DFT results

According to AM05, Ca<sub>2</sub>PdO<sub>4</sub> (Cmmm) has a calculated smallest valence-to-conduction band gap at the same k-point of 1.325 eV.

According to HSE06 hybrid DFT, Ga<sub>2</sub>PAs (P3m1) (sheared by +1.12% between the [11-20] and [1-100] axes) has a calculated smallest valence-to-conduction band gap at the same k-point of 1.544 eV, a ΔE vs. the undeformed cell of 0.446 meV per atom and a shear stress of 0.590 GPa. Experimentally, GaP0.5As0.5 (alloy, F-43m) has a smallest direct gap of 2.04 eV (polycrystal, 1e+17 carriers per cm³, 300 K, electroreflectance).

At the vdW-DF3-opt1 level, V<sub>2</sub>O<sub>5</sub> (P-1) (uniaxially strained by +2% along [100], zero transverse strain) shows a calculated smallest valence-to-conduction band gap at the same k-point of 1.905 eV. Experimentally, unstrained V2O5 (Pmmn) has a smallest direct gap of 2.3 eV (powder, diffuse reflectance).

At the GW (G0W0@r²SCAN) level, Mg<sub>3</sub>HgSe<sub>4</sub> (R-3m) shows a calculated smallest valence-to-conduction band gap at the same k-point of 1.480 eV.

At the GLLB-SC level, Mg<sub>2</sub>Pb<sub>2</sub>SSe<sub>3</sub> (P3m1) (in the unit cell of Mg<sub>2</sub>Cd<sub>2</sub>SSe<sub>3</sub>) shows a calculated smallest valence-to-conduction band gap at the same k-point of 2.565 eV.

At the HSE06 hybrid DFT level, CuAl<sub>3</sub>P<sub>2</sub>Se<sub>2</sub> (P-4m2) shows a calculated smallest valence-to-conduction band gap at the same k-point of 1.944 eV.

At the DFT (PBEsol) level, AgAlS<sub>2</sub> (R-3m) (-1% biaxial strain parallel to (0001)) shows a calculated smallest valence-to-conduction band gap at the same k-point of 2.023 eV. When AgAlS2 (I-42d) is measured, the band gap is 3.19 eV (the energy of the direct band-edge exciton, at 300 K, by thermoreflectance spectroscopy, on a single crystal).

At the GW (G0W0@r²SCAN) level, Y<sub>2</sub>In<sub>2</sub>AlN<sub>5</sub> (R-3m) shows a calculated smallest valence-to-conduction band gap at the same k-point of 2.481 eV.

According to HSE06 hybrid DFT, Ga<sub>6</sub>AlN<sub>7</sub> (R3m) has a calculated smallest valence-to-conduction band gap at the same k-point of 3.220 eV.

According to DSH, InAlN<sub>2</sub> (R-3m) has a calculated smallest valence-to-conduction band gap at the same k-point of 3.614 eV. As measured, Al0.5In0.5N (alloy, wurtzite, P63mc) has an optical gap of 2.56 eV (film, sputtered on sapphire, degenerate n-type 10^20-10^21 cm-3, Burstein-Moss shifted).

At the OFR2 level, GaB<sub>2</sub>As<sub>3</sub> (Imm2) shows a calculated smallest valence-to-conduction band gap at the same k-point of 0.995 eV.

At the HSE06 hybrid DFT level, Ba<sub>2</sub>TaNO<sub>3</sub> (Cmcm) shows a calculated smallest valence-to-conduction band gap at the same k-point of 1.993 eV.

According to DSH, MgAs2 (I4122) (+3.6% shear strain between [110] and [001]) has a calculated smallest valence-to-conduction band gap at the same k-point of 1.526 eV.

At the HSE06 hybrid DFT level, LiHgBiF<sub>6</sub> (P3) (uniaxially strained by +1% along [0001], zero transverse strain) shows a calculated smallest valence-to-conduction band gap at the same k-point of 5.479 eV.

According to DFT (PBEsol), MgHg<sub>3</sub>Te<sub>4</sub> (P-4m2) (remark: doubtful: the gap is so narrow that the bands may be crossed or inverted) has a calculated smallest valence-to-conduction band gap at the same k-point of 0.143 eV.

At the HISS level, In<sub>2</sub>GaAsPSb (Cm) (sheared by +1.12% between the [100] and [010] axes) shows a calculated smallest valence-to-conduction band gap at the same k-point of 0.883 eV, a ΔE vs. the undeformed cell of 0.327 meV per atom and a shear stress of 0.328 GPa.

According to DD-r²SCANH, wurtzite AlN (uniaxially strained by +1% along [0001], zero transverse strain) has a calculated smallest valence-to-conduction band gap at the same k-point of 6.613 eV. In the lab, unstrained AlN (wurtzite, P63mc) shows a band gap of 6.2 eV (298 K).

At the GLLB-SC level, MgZn3Se4 (P3m1) shows a calculated smallest valence-to-conduction band gap at the same k-point of 2.595 eV.

At the DFT (PBEsol) level, Ag<sub>2</sub>Zn<sub>2</sub>AlGaS<sub>6</sub> (P1) shows a calculated smallest valence-to-conduction band gap at the same k-point of 1.009 eV.

According to RS-DDH, AlVO<sub>4</sub> (P2/c) (at p = 3 GPa) has a calculated smallest valence-to-conduction band gap at the same k-point of 2.945 eV.

At the DFT (PBEsol) level, NaBC (P6<sub>3</sub>/mmc) shows a calculated smallest valence-to-conduction band gap at the same k-point of 0.803 eV.

According to DFT-LDA, InAl<sub>2</sub>BAs<sub>4</sub> (Amm2) (in the unit cell of InAl<sub>2</sub>BP<sub>4</sub>) (remark: doubtful: the gap is so narrow that the bands may be crossed or inverted) has a calculated smallest valence-to-conduction band gap at the same k-point of 0.104 eV.

According to DFT-LDA, CsLaIn<sub>2</sub>I<sub>6</sub> (R3) (-0.8% biaxial strain parallel to (0001)) has a calculated smallest valence-to-conduction band gap at the same k-point of 1.980 eV.

According to TM, TlScS<sub>2</sub> (P6<sub>3</sub>/mmc) has a calculated smallest valence-to-conduction band gap at the same k-point of 1.818 eV.

According to DD-r²SCANH, Sr<sub>2</sub>MgSb<sub>2</sub> (Cmc2<sub>1</sub>) (uniaxially strained by -2.4% along [001], zero transverse strain) has a calculated smallest valence-to-conduction band gap at the same k-point of 1.856 eV.

At the HSE06 hybrid DFT level, Sc2S2Se (Immm) (-1% uniaxial strain along [001]) shows a calculated smallest valence-to-conduction band gap at the same k-point of 2.577 eV.

According to HSE06 hybrid DFT, KTlS (P2<sub>1</sub>/m) has a calculated smallest valence-to-conduction band gap at the same k-point of 2.456 eV.

At the HSE06 hybrid DFT level, Cs<sub>2</sub>LiScCl<sub>6</sub> (P-3m1) shows a calculated smallest valence-to-conduction band gap at the same k-point of 5.544 eV.

At the HSE06 hybrid DFT level, YInO<sub>3</sub> (Pnma) (sheared by +2.25% between the [001] and [010] axes) shows a calculated smallest valence-to-conduction band gap at the same k-point of 4.291 eV.

At the GW (G0W0@PBEsol) level, Cs3Rb2CuSb2 (R-3m) shows a calculated smallest valence-to-conduction band gap at the same k-point of 1.924 eV.

According to HISS, Na2NiZnO4 (P2/m) (-1.2% uniaxial strain along [100]) (remark: doubtful) has a calculated smallest valence-to-conduction band gap at the same k-point of 2.060 eV.

At the DFT-LDA level, Mg<sub>5</sub>ZnO<sub>6</sub> (R32) (-0.5% biaxial strain parallel to (0001)) shows a calculated smallest valence-to-conduction band gap at the same k-point of 2.860 eV.